DFT results

formula; symmetry; system; experimental value; theory; remark; result
InP; -; +1.5% [001] uniaxial strain; "unstrained InP (F-43m): thermal conductivity 68 W/(m K) (300 K, handbook value), thermal conductivity 67 W/(m K) (298 K); unstrained InP (cubic, F-43m): thermal conductivity 68 W/(m K) (300 K)"; PET-MAD-S 1.6 (machine-learned potential); -; "mean κ_lat (T = 300 K) 72.56 W/m-K; κ_L (⊥ c, 300 K) 70.71 W/m-K; κ_L along the c axis at 300 K 76.25 W/m-K; directionally averaged lattice thermal conductivity at 300 K without isotope scattering 73.25 W/m-K"
6H-SiC; P6_3mc; (11-20)-plane biaxial strain: +0.8%; "SiC (6H, P63mc): thermal conductivity 4.9 W/(cm K), or 490 W/(m K) (293 K, doping 1e17 cm-3); unstrained SiC (6H, P63mc): thermal conductivity 490 W/(m K) (single crystal, in the basal plane, 300 K, high purity), thermal conductivity 273 W/(m K) (single crystal, along c, 300 K, semi-insulating)"; PET-OMAD-S+D3(BJ) (machine-learned potential); -; "mean κ_lat (T = 300 K) 393.6 W/m-K; κ_L (⊥ c, 300 K) 446.0 W/m-K; κ_L along the c axis at 300 K 288.8 W/m-K; directionally averaged lattice thermal conductivity at 300 K without isotope scattering 442.5 W/m-K"
defect chalcopyrite Al2HgTe4; -; -; -; PET-MAD-S 1.6 (machine-learned potential); -; "mean κ_lat (T = 300 K) 1.988 W/m-K; κ_L (⊥ c, 300 K) 2.015 W/m-K; κ_L along the c axis at 300 K 1.933 W/m-K; directionally averaged lattice thermal conductivity at 300 K without isotope scattering 2.004 W/m-K"
zinc-blende CdTe; F-43m; +1% biaxial strain in the (001) plane; "unstrained CdTe (F-43m): thermal conductivity 6.28 W/(m K) (lattice part), thermal conductivity 0.06 W/(cm K), or 6 W/(m K) (300 K); unstrained CdTe (sphalerite, F-43m): thermal conductivity 5.85 W/(m K) (300 K)"; PET-OMAD-S+D3(BJ) (machine-learned potential); -; "mean κ_lat (T = 300 K) 6.015 W/m-K; κ_L (⊥ c, 300 K) 6.036 W/m-K; κ_L along the c axis at 300 K 5.973 W/m-K; directionally averaged lattice thermal conductivity at 300 K without isotope scattering 6.173 W/m-K"
HgK2O2; I4/mmm; -; -; PET-OMat-S (machine-learned potential); -; "mean κ_lat (T = 300 K) 1.628 W/m-K; κ_L (⊥ c, 300 K) 1.476 W/m-K; κ_L along the c axis at 300 K 1.930 W/m-K; directionally averaged lattice thermal conductivity at 300 K without isotope scattering 1.633 W/m-K"
cristobalite-type BPO4; I-4; at 3 GPa; -; PET-OMat-S (machine-learned potential); -; "mean κ_lat (T = 300 K) 57.07 W/m-K; κ_L (⊥ c, 300 K) 59.44 W/m-K; κ_L along the c axis at 300 K 52.33 W/m-K; directionally averaged lattice thermal conductivity at 300 K without isotope scattering 57.38 W/m-K"
rock salt CaSe; -; (001)-plane biaxial strain: -2%; -; PET-MAD-S 1.6 (machine-learned potential); -; "mean κ_lat (T = 300 K) 17.20 W/m-K; κ_L (⊥ c, 300 K) 18.99 W/m-K; κ_L along the c axis at 300 K 13.64 W/m-K; directionally averaged lattice thermal conductivity at 300 K without isotope scattering 18.58 W/m-K"
w-BN; -; at 6 gigapascals; "BN (hexagonal) at ambient pressure: thermal conductivity 3.9 W/(cm K) (polycrystal, in the basal plane, 298 K, compression-annealed pyrolytic, 2.18 g/cm3, 2 deg mosaic spread, steady-state heat flow); BN (hexagonal, P63/mmc) at ambient pressure: thermal conductivity 1.7 W/(m K) (polycrystal, along c, 298 K, pyrolytic BN, textured); BN (zincblende, F-43m) at ambient pressure: thermal conductivity 7.4 W/(cm K)"; PET-MAD-S 1.6 (machine-learned potential); -; "mean κ_lat (T = 300 K) 740.1 W/m-K; κ_L (⊥ c, 300 K) 750.2 W/m-K; κ_L along the c axis at 300 K 720.0 W/m-K; directionally averaged lattice thermal conductivity at 300 K without isotope scattering 1310 W/m-K"
Zr2N2S; P-3m1; at 8 GPa; -; PET-OMAD-S (machine-learned potential); -; "mean κ_lat (T = 300 K) 27.59 W/m-K; κ_L (⊥ c, 300 K) 32.97 W/m-K; κ_L along the c axis at 300 K 16.83 W/m-K; directionally averaged lattice thermal conductivity at 300 K without isotope scattering 29.70 W/m-K"
Mg2SrSb2; P-3m1; (0001)-plane biaxial strain: -2%; -; PET-OMat-S+D3(BJ) (machine-learned potential); -; "mean κ_lat (T = 300 K) 6.981 W/m-K; κ_L (⊥ c, 300 K) 6.742 W/m-K; κ_L along the c axis at 300 K 7.459 W/m-K; directionally averaged lattice thermal conductivity at 300 K without isotope scattering 7.076 W/m-K"
GaAs; -; (111)-plane biaxial strain: +1.5%; unstrained GaAs (F-43m): thermal conductivity 44 W/(m K), thermal conductivity 0.46 W/(cm K) (300 K), thermal conductivity 46 W/(m K) (typical value); PET-OMat-S (machine-learned potential); -; "mean κ_lat (T = 300 K) 27.14 W/m-K; κ_L (⊥ c, 300 K) 26.77 W/m-K; κ_L along the c axis at 300 K 27.86 W/m-K; directionally averaged lattice thermal conductivity at 300 K without isotope scattering 27.68 W/m-K"
CaMg2SbAs; P-3m1; 2 + 2 superlattice; -; PET-OMAD-S (machine-learned potential); doubtful; "mean κ_lat (T = 300 K) 3.048 W/m-K; κ_L (⊥ c, 300 K) 3.201 W/m-K; κ_L along the c axis at 300 K 2.741 W/m-K; directionally averaged lattice thermal conductivity at 300 K without isotope scattering 3.072 W/m-K"
α-Li2O; -; -; -; PET-OMAD-S (machine-learned potential); -; "mean κ_lat (T = 300 K) 18.05 W/m-K; directionally averaged lattice thermal conductivity at 300 K without isotope scattering 18.57 W/m-K"
NaTlO2; R-3m; at 4.5 GPa; -; PET-OMAD-S (machine-learned potential); -; "mean κ_lat (T = 300 K) 6.249 W/m-K; κ_L (⊥ c, 300 K) 6.868 W/m-K; κ_L along the c axis at 300 K 5.010 W/m-K; directionally averaged lattice thermal conductivity at 300 K without isotope scattering 6.257 W/m-K"
NiHfGe; F-43m; -; -; PET-OMat-S (machine-learned potential); doubtful; "mean κ_lat (T = 300 K) 16.73 W/m-K; directionally averaged lattice thermal conductivity at 300 K without isotope scattering 17.47 W/m-K"
rock-salt BaTe; Fm-3m; -; -; PET-OMat-S (machine-learned potential); -; "mean κ_lat (T = 300 K) 6.241 W/m-K; directionally averaged lattice thermal conductivity at 300 K without isotope scattering 6.400 W/m-K"